Calculated properties

Compound & Symmetry & System & experimental value & Theory & Remark & Result \\
\hline
GaCuSe$_2$ & P4$_2$/m & - & GaCuSe2 (I-42d): highest zone-centre phonon 257 cm⁻¹ (polarised infrared reflectivity) & DFT-r2SCAN & without LO-TO splitting & top optical phonon 311 cm⁻¹ \\
GaHg$_2$CuTe$_2$SeS & P1 & - & - & vdW-DF3-opt1 & - & volume 27.1 Å³ per atom \\
Al$_4$CS$_2$O$_2$ & Cmc2$_1$ & - & - & r2SCAN+rVV10 & - & hole mass (harmonic mean over directions) 0.681 m_e \\
Al$_3$CuTi$_2$ & Pm & - & - & DFT-HSE06 & - & calculated band gap 0.00 eV \\
ZnMg$_2$O$_3$ & P$\bar{6}$m2 & +2% biaxial strain in the (0001) plane, other dimensions held & - & revTPSS & - & calculated band gap 1.74 eV \\
theta-Al$_2$O$_3$ & - & - & volume 9.37 Å³/atom (diffraction) & DFT-r2SCAN & - & volume 9.4 Å³ per atom \\
Nb$_2$PbO$_6$ & C2/m & - & - & DFT-PBEsol & - & energy of formation -2.47 eV per atom \\
TaNb2CN2 & Cm & - & - & PET-OMat-S (machine-learned potential) & - & bulk modulus 303 GPa \\
HfZrAsP & R3m & - & - & MS-B86bl & - & volume 19.0 Å³ per atom \\
TiPb$_2$S$_3$Se$_3$ & P3m1 & - & - & HSE06+D3(BJ) & - & calculated smallest direct gap 0.922 eV \\
AuAg$_3$S$_2$ & R32 & - & - & DFT (LDA) & doubtful: it includes the strain energy of another functional's geometry & energy of formation -0.01 eV per atom \\
ZnAgSc$_4$ & P4/mmm & - & - & DFT-r2SCAN & - & density of states within about 0.2 eV of the Fermi level 1.478 states/eV per atom; Drude plasma energy (mean over directions) 2.804 eV; Drude plasma energy (in the basal plane) 2.923 eV; Drude plasma energy (along c) 2.550 eV; resistivity times mean free path, ρλ (mean over directions) 15.79 10⁻¹⁶ Ω m²; resistivity times mean free path, ρλ (in the basal plane) 14.90 10⁻¹⁶ Ω m² \\
CdSnSb2 & I-42d & +2.4% biaxial strain in the (100) plane & - & N12-SX & - & calculated band gap 0.00 eV \\
HfTiAgCu & P4mm & - & - & DFT (LDA) & - & density of states within about 0.2 eV of the Fermi level 0.558 states/eV per atom; mean Fermi velocity 4.301 10⁵ m/s \\
Sn$_2$Ge$_2$S$_3$Se & Cm & - & - & DFT-r2SCAN & doubtful: it relaxed to a cell whose proportions differ from the given one's by over 8% & lowest optical phonon at the zone centre (negative if imaginary) 57.05 cm⁻¹ \\
cubic spinel In$_2$CdO$_4$ & - & +2% biaxial strain in the (110) plane & - & vdW-DF-cx & - & energy relative to the unstrained cell 7.034 meV/atom; mean in-plane stress, positive in tension 4.015 GPa \\
Ta4WMo & P4/mmm & - & - & DFT-PBEsol & - & resistivity at 300 K 10.7 μΩ cm \\
BeO & P42/mnm & -2% uniaxial strain along [110] & - & DFT-PBEsol & - & energy relative to the unstrained cell 3.025 meV/atom; uniaxial stress, positive in tension -6.776 GPa \\
MgCd2Zn3S6 & Pmm2 & - & - & DFT-r2SCAN & - & lowest optical phonon at the zone centre (negative if imaginary) 41.58 cm⁻¹; mean lattice thermal conductivity at 300 K 8.910 W/(m K); mean lattice thermal conductivity at 300 K with a single isotope of each element 9.297 W/(m K) \\
GaAl3As4 & P-4m2 & - & Ga0.25Al0.75As (alloy, F-43m): band gap 2.0 eV (300 K, indirect, Schottky barrier photoresponse) & evGW0@PBEsol & - & calculated band gap 1.91 eV \\
Ba$_2$NaSbO & P4/mmm & - & - & MS1 & - & energy of formation -1.60 eV per atom \\
Zn$_4$HgCdS$_2$Te$_4$ & C222 & - & - & DFT-r2SCAN & - & energy of formation -0.56 eV per atom \\
Hf$_2$PbCaO$_6$ & Imm2 & +1% biaxial strain in the (100) plane & - & HSE06+BSE & - & refractive index at 589 nm with excitons 2.406 \\
Pt$_5$Mo & Cmmm & - & - & r2SCAN-L & doubtful: it includes the strain energy of another functional's geometry & energy of formation -0.18 eV per atom \\